We ran GGA-PBEsol on Hf2Pb3S7 (I4/mmm) and found that its ΔEf is -0.89 eV/atom.
We ran revPBE on B5N6Sb (Amm2) (remark: doubtful: it includes the strain energy of another functional's geometry) and found that its ΔEf is -0.32 eV/atom.
When ordered Ge0.5Si0.5O2 (R-3m) is calculated with SevenNet-0+D3(BJ) (machine-learned potential), the ΔEf is -2.14 eV/atom.
We ran GGA-PBEsol on BaCaO6Zr2 (P4/mmm) (initial space group P4/mmm, form 2) and found that its ΔEf is -3.31 eV/atom.
When In2Sb2Se3Te3 (Cm) is calculated with SevenNet-0+D3(BJ) (machine-learned potential), the ΔEf is -0.31 eV/atom.
When C5NbSi5Sn (Pm) is calculated with GGA-PBEsol, the ΔEf is 0.12 eV/atom.
When WP (I41md) is calculated with GGA-PBEsol, the ΔEf is -0.45 eV/atom.
When Zr3Mo3Bi2 (R32) is calculated with r²SCAN (remark: doubtful: it includes the strain energy of another functional's geometry), the ΔEf is 0.02 eV/atom.
When a 2D sheet of lithium aluminum iodide (LiAlI4) is calculated with PBE+D3(BJ)+SOC (remark: doubtful: it includes the strain energy of another functional's geometry), the ΔEf is -1.02 eV/atom.
We ran GGA-PBE on Al2N5Sc2Y (R3m) and found that its ΔEf is -1.43 eV/atom.
We ran r²SCAN on CdFeSSe (Cm) (remark: doubtful: it includes the strain energy of another functional's geometry) and found that its ΔEf is -0.52 eV/atom.
Experimentally, MgSb2O6 (P42/mnm) has a formation enthalpy of -1.996 eV per atom (at 298 K, from the Gibbs energy and entropy). We ran GGA-PBE on magnesium antimonate (MgSb2O6) (P-42_1m) and found that its ΔEf is -1.64 eV/atom.
We ran GGA-PBEsol on LuCu2Li (Fm-3m) and found that its ΔEf is -0.06 eV/atom.
When C3Nb4Ta2 (C2/m) (C2/m ordering, 44% unlike pairs) is calculated with r²SCAN (remark: doubtful: it includes the strain energy of another functional's geometry), the ΔEf is -0.64 eV/atom.
When Ru2Co2NiSi10 (Cm) is calculated with AM05 (remark: doubtful: it includes the strain energy of another functional's geometry), the ΔEf is -0.51 eV/atom.
When ordered Ta0.2Nb0.8N (Amm2) is calculated with GGA-PBEsol, the ΔEf is -1.38 eV/atom.
We ran r²SCAN on KLaHf2Se6 (P4/mmm) and found that its ΔEf is -1.58 eV/atom.
When ordered Al0.5Ga0.5N (P3m1) is calculated with SevenNet-l3i5 (machine-learned potential), the ΔEf is -0.98 eV/atom.
We ran MACE-MPA-0 (machine-learned potential) on mercuric phosphide (Hg3P2) (Pn-3m) and found that its ΔEf is 0.45 eV/atom.
When CaLiP (P-62m) is calculated with PET-OMAD-S+D3(BJ) (machine-learned potential), the ΔEf is -1.14 eV/atom.
We ran SevenNet-0 (machine-learned potential) on ordered Sn0.5Ge0.5O2 (Pnc2) and found that its ΔEf is -1.62 eV/atom.
We ran PET-OMat-S (machine-learned potential) on AlGa5N6 (R3) and found that its ΔEf is -0.67 eV/atom.
When ordered In0.2Ga0.8Bi (R3m) is calculated with PET-OMat-S (machine-learned potential), the ΔEf is 0.05 eV/atom.
We ran GGA-PBEsol on monogermane (GeH4) (Cmcm) and found that its ΔEf is 0.27 eV/atom.
When S4Se4Sn3Ti (C2/m) is calculated with r²SCAN, the ΔEf is -0.64 eV/atom.
We ran r²SCAN on MgZrO3 (P4mm) and found that its ΔEf is -3.02 eV/atom.
We ran GGA-PBE on BaO8Sc2Si2 (P-3) (remark: doubtful: it includes the strain energy of another functional's geometry) and found that its ΔEf is -3.13 eV/atom.
When La2TiFeO6 (P4/mmm) is calculated with GGA-PBE, the ΔEf is -2.80 eV/atom.
When AuLa3 (P6_3/mmc) is calculated with r²SCAN (remark: doubtful: it includes the strain energy of another functional's geometry), the ΔEf is -0.31 eV/atom.
When Gd3Ge5Hg6 (Pmmn) is calculated with PBE+U, the ΔEf is -0.21 eV/atom.
When ordered Ge0.875Sn0.125 (Cm) is calculated with GGA-PBE (remark: doubtful: it includes the strain energy of another functional's geometry), the ΔEf is 0.06 eV/atom.
When GeO4Ti (Pnc2) is calculated with LAK (remark: doubtful: it includes the strain energy of another functional's geometry), the ΔEf is -2.60 eV/atom.